DFT results

CuCs3O (P6_3/mmc) / DFT (PBEsol) / relative permittivity εr (electronic contribution, averaged over directions): 5.328
PbLi3KO4 (P-1) / DFT (PBEsol) / relative permittivity εr (electronic contribution, averaged over directions): 3.918 / orientationally averaged refractive index in the long-wavelength limit: 1.979
hexagonal LaBr3 (P6_3/m) / DFT (PBEsol) / relative permittivity εr (electronic contribution, averaged over directions): 4.648 / orientationally averaged refractive index in the long-wavelength limit: 2.156 / optical anisotropy Δn (ne − no): 0.105 [measured: LaBr3 (P63/m): refractive index = 2.05 (Ce-doped)]
TiZr2HfO8 (I-4) / DFT (PBEsol) / relative permittivity εr (electronic contribution, averaged over directions): 5.691 / orientationally averaged refractive index in the long-wavelength limit: 2.386 / optical anisotropy Δn (ne − no): -0.139
In4Te3S3 (P1) / DFT (PBEsol) (remark: doubtful) / relative permittivity εr (electronic contribution, averaged over directions): 8.805 / orientationally averaged refractive index in the long-wavelength limit: 2.967
KLaTi2O6 (Fm-3m) / DFT (PBE) / relative permittivity εr (electronic contribution, averaged over directions): 6.737 / orientationally averaged refractive index in the long-wavelength limit: 2.595 / optical anisotropy Δn (ne − no): 0.000
ordered MgTe0.25S0.75 (Pm-3m) / DFT (PBEsol) / relative permittivity εr (electronic contribution, averaged over directions): 6.235 / orientationally averaged refractive index in the long-wavelength limit: 2.497 / optical anisotropy Δn (ne − no): 0.000
SnSiO4 (P21/c) / DFT (PBEsol) / relative permittivity εr (electronic contribution, averaged over directions): 4.067 / orientationally averaged refractive index in the long-wavelength limit: 2.017
LaYH6O6 (P-6) / DFT (PBEsol) / relative permittivity εr (electronic contribution, averaged over directions): 3.486 / orientationally averaged refractive index in the long-wavelength limit: 1.867 / optical anisotropy Δn (ne − no): 0.072
Tl3AsSe2S (Cm) / DFT (PBE) (remark: doubtful) / relative permittivity εr (electronic contribution, averaged over directions): 9.575 / orientationally averaged refractive index in the long-wavelength limit: 3.094
Ga3AsP2O12 (C2) / DFT (PBEsol) / relative permittivity εr (electronic contribution, averaged over directions): 2.871 / orientationally averaged refractive index in the long-wavelength limit: 1.694
Al6As4BiSb (C222) / DFT (PBEsol) (remark: doubtful) / relative permittivity εr (electronic contribution, averaged over directions): 11.32
MgGeO3 (R32) / DFT (PBEsol) / relative permittivity εr (electronic contribution, averaged over directions): 3.808
zinc blende CuI / DFT (PBEsol) (remark: doubtful) / relative permittivity εr (electronic contribution, averaged over directions): 6.650 / orientationally averaged refractive index in the long-wavelength limit: 2.579 [measured: electronic permittivity = 4.84, refractive index = 2.437 (at 488 nm)]
rock-salt NaF (Fm-3m) / DFT (PBE) / relative permittivity εr (electronic contribution, averaged over directions): 1.852 / orientationally averaged refractive index in the long-wavelength limit: 1.361 / optical anisotropy Δn (ne − no): 0.000 [measured: electronic permittivity = 1.7 (from n squared), refractive index = 1.326 (single crystal, visible)]
NaBiZrTiO6 (Cm) / DFT (PBE) / relative permittivity εr (electronic contribution, averaged over directions): 4.232 / orientationally averaged refractive index in the long-wavelength limit: 2.057
Zn2Mg2SiGeO8 (Imm2) / DFT (PBE) / relative permittivity εr (electronic contribution, averaged over directions): 3.743 / orientationally averaged refractive index in the long-wavelength limit: 1.935
ZnSiN2 (R3m) / DFT (PBEsol) (remark: doubtful) / relative permittivity εr (electronic contribution, averaged over directions): 6.143 / orientationally averaged refractive index in the long-wavelength limit: 2.479 [measured: ZnSiN2 (Pna21): refractive index = 2.18 (film, at 676.4 nm, in the basal plane, TM guided mode, assumed to be n_y)]
NbTaLiNaS6 (R3) / DFT (PBE) (remark: doubtful) / relative permittivity εr (electronic contribution, averaged over directions): 12.73 / orientationally averaged refractive index in the long-wavelength limit: 3.567
PbSn3I8 (P-3m1) / PBE+D3(BJ) / relative permittivity εr (electronic contribution, averaged over directions): 6.837 / orientationally averaged refractive index in the long-wavelength limit: 2.615
Co2InLi3O6 (C2/m) / DFT (PBEsol) (remark: doubtful) / relative permittivity εr (electronic contribution, averaged over directions): 6.903 / orientationally averaged refractive index in the long-wavelength limit: 2.627
antifluorite Li2S (Fm-3m) / DFT (PBEsol) / relative permittivity εr (electronic contribution, averaged over directions): 3.965 / orientationally averaged refractive index in the long-wavelength limit: 1.991 / optical anisotropy Δn (ne − no): 0.000
Yb4S3O (Pm-3m) / DFT (PBE) / relative permittivity εr (electronic contribution, averaged over directions): 5.058 / orientationally averaged refractive index in the long-wavelength limit: 2.249 / optical anisotropy Δn (ne − no): 0.000
α-quartz SiO2 (P3221) / DFT (PBE) / relative permittivity εr (electronic contribution, averaged over directions): 2.418 / orientationally averaged refractive index in the long-wavelength limit: 1.555 / optical anisotropy Δn (ne − no): 0.009 [measured: electronic permittivity = 2.4 (α-quartz), refractive index = 1.55 (quartz, visible range), size of the birefringence = 0.009 (quartz (amethyst), single crystal)]